{"formula": "MoWS4", "sg": "P-6m2", "xc": "GW (G0W0 from LDA)", "calculated energy band gap [eV]": 1.20, "measured": "MoWS4 (alloy, P63/mmc): band gap = 1.4 eV (photoluminescence at ambient conditions)"}
{"formula": "YScInN3", "sg": "P3m1", "case": "on the lattice of YScGaN3", "xc": "hybrid DFT (HSE06)", "calculated energy band gap [eV]": 2.23}
{"formula": "AlBN2", "sg": "P3m1", "case": "+1.5% shear strain between [1-100] and [11-20]", "xc": "HSE06@PBE", "calculated energy band gap [eV]": 5.55}
{"formula": "PbCdTe₂ (lead cadmium telluride)", "sg": "R3̄m", "case": "(0001) in-plane biaxial strain of -0.75%", "xc": "DFT-PBEsol", "calculated energy band gap [eV]": 0.00}
{"formula": "AgAuBr₂ (silver gold bromide)", "sg": "P3m1", "xc": "PBE+D3(BJ)", "calculated energy band gap [eV]": 0.19}
{"formula": "NaCl-type KBr", "xc": "HSE06@PBE", "calculated energy band gap [eV]": 5.59, "measured": "band gap = 7.4 eV"}
{"formula": "Ti-Co-Al compound Ti₆Co₃Al₇", "sg": "Pmm2", "case": "under 10 GPa", "xc": "DFT-PBE", "calculated energy band gap [eV]": 0.00}
{"formula": "La-Pt compound LaPt₅", "sg": "P6/mmm", "xc": "AM05", "calculated energy band gap [eV]": 0.00, "measured": "band gap = 0 eV (CaCu5 type, a metal, no gap)"}